WC run on tetragonal TaVGe (P4/nmm, No. 129) finished: average DOS within approximately ±0.2 eV of the Fermi level = 0.599 states/eV per atom
DFT-HSE06 run on monoclinic Ta2WCN2 (Pm, No. 6), lattice fixed to that of Ta2NbCN2 finished: average DOS within approximately ±0.2 eV of the Fermi level = 0.099 states/eV per atom
vdW-DF3-opt1 run on orthorhombic AuCuGaAl (Cmme, No. 67), lattice fixed to that of IrCuGaAl finished: average DOS within approximately ±0.2 eV of the Fermi level = 0.381 states/eV per atom
r2SCAN+SOC run on tetragonal Y2ZrP3 (I4/mmm, No. 139), (001) biaxial strain, ε = -0.5% finished: average DOS within approximately ±0.2 eV of the Fermi level = 0.251 states/eV per atom, strain energy Es = 0.935 meV/atom, ⟨σ∥⟩ (tension positive) = -1.415 GPa
DFT-r2SCAN run on tetragonal MgCu2Ga (P4/mmm, No. 123), shear strain of +3.6% between the [100] and [001] directions finished: average DOS within approximately ±0.2 eV of the Fermi level = 0.257 states/eV per atom, Fermi velocity averaged over the Fermi surface = 11.12 10⁵ m/s, strain energy Es = 3.656 meV/atom, shearing stress = 2.412 GPa
DFT-PBEsol run on Ru (ruthenium metal) finished: average DOS within approximately ±0.2 eV of the Fermi level = 0.788 states/eV per atom, Fermi velocity averaged over the Fermi surface = 6.606 10⁵ m/s, G_VRH = 220.9 GPa, Hill-averaged Young's modulus = 547.5 GPa, c11 = 635.1 GPa, c12 = 199.2 GPa [expt.: shear modulus 171 GPa (hcp, 298 K, approximate), Young's modulus 414 GPa (hcp, 293 K, static), C11 576.3 GPa, C12 187.8 GPa (hcp)]
AM05 run on hcp gallium finished: average DOS within approximately ±0.2 eV of the Fermi level = 0.382 states/eV per atom, Fermi velocity averaged over the Fermi surface = 16.29 10⁵ m/s, orientationally averaged unscreened plasma frequency = 12.79 eV, Drude ħω_p (ab-plane component) = 12.72 eV, ħω_p,c = 12.92 eV, direction-averaged ρλ = 5.183 10⁻¹⁶ Ω m²
DFT-r2SCAN run on W3P (Pm-3n) finished: average DOS within approximately ±0.2 eV of the Fermi level = 0.526 states/eV per atom
DFT-PBEsol run on monoclinic ZnSn (C2/m, No. 12) finished: average DOS within approximately ±0.2 eV of the Fermi level = 0.388 states/eV per atom
SCAN run on ZrNiCuAl (P-6m2) finished: average DOS within approximately ±0.2 eV of the Fermi level = 0.568 states/eV per atom
r2SCAN+SOC run on tetragonal CaLa2Zn (P4/mmm, No. 123) finished: average DOS within approximately ±0.2 eV of the Fermi level = 1.072 states/eV per atom, Fermi velocity averaged over the Fermi surface = 2.534 10⁵ m/s
DFT (LDA) run on cubic Y6In2O (Fm-3m, No. 225) finished: average DOS within approximately ±0.2 eV of the Fermi level = 0.790 states/eV per atom